Compound & Space group & System & Functional & Remark & Result & lab value \\
\hline
tantala & #65 & (110) slab, thickness t = 11.0 Å & LDA & - & γ_surf 0.85 J m⁻² & - \\
BiSbS3 & C2/m & sheet, 1 layer & PBE+rVV10L & - & VBM depth below vacuum 6.16 eV & - \\
body-centered cubic tungsten & - & (110) slab, thickness t = 8.9 Å & WC & doubtful: it includes the strain energy of another functional's geometry & γ_surf 3.52 J m⁻² & W (Im-3m): mean surface energy 2.9 J/m² \\
Fe₂PtNi₉ & #123 & - & GGA-PBE & - & unit-cell edge length a 3.586 Å; cell parameter along the c axis 10.71 Å; crystal density 10.06 g/cm³; avg. NN distance r_NN 2.495 Å; average nearest-neighbor distance around Fe (CN = 12) 2.509 Å & - \\
tetragonal silver indium diselenide & - & - & GGA-PBE & - & elastic stiffness constant C44 19.76 GPa; Poisson's ratio (Hill) 0.358; polycrystalline P-wave velocity 3.408 km s⁻¹; polycrystalline shear wave velocity 1.603 km s⁻¹; θ_D from elastic constants 174.9 K & longitudinal speed of sound 3.3 km/s (by ultrasonic resonance interference, on a polycrystal), transverse speed of sound 1.51 km/s (by ultrasonic resonance interference, on a polycrystal), Debye temperature 138 K (chalcopyrite, single crystal) \\
rhombohedral BTO & - & - & GGA-PBEsol & - & unit-cell edge length a 5.635 Å; cell parameter along the c axis 6.923 Å & a = 5.655, c = 6.953 Å (diffraction) \\
cubic CsHgCl₃ & #221 & neutral vacancy on the mercury sublattice, 40-site supercell, all Δμ = 0 relative to the elemental phases & GGA-PBEsol & - & energy of formation 1.45 eV & - \\
Ba₂Sr₂HfNbTi₂O₁₂ & #115 & - & GGA-PBEsol & doubtful: the cell and its end members may not have kept one structure & enthalpy of mixing ΔH_mix from the P4/nmm end members BaSrHfTiO₆ and BaSrNbTiO₆ 1.166 meV per atom & - \\
berndtite (tin(IV) sulfide) & #164 & 2D sheet, 4L & HSE06@PBE & - & computed lowest direct bandgap 2.496 eV & bulk SnS2 (CdI2 type, P-3m1): smallest direct gap 2.88 eV (single crystal, forbidden direct transitions, optical absorption) \\
ordered Si₀.₅Ge₀.₅ & #156 & (11-20) slab, 7.9 Å layer with hydrogen surface passivation & PBEsol0 & - & computed band gap 2.47 eV & Si0.5Ge0.5 (alloy, amorphous): optical gap 1.45 eV (film, hydrogenated a-Si,Ge:H, about 50 at.% Ge, glow discharge, Tauc plot) \\
gamma-MoC & P-6m2 & (11-20) surface, 4.4 Å film & PET-OMAD-S (machine-learned potential) & - & γ_surf 3.64 J m⁻² & - \\
Cd₄Mg₂Zn₂Se₃Te₅ & #6 & - & GGA-PBEsol & - & computed band gap 0.66 eV & - \\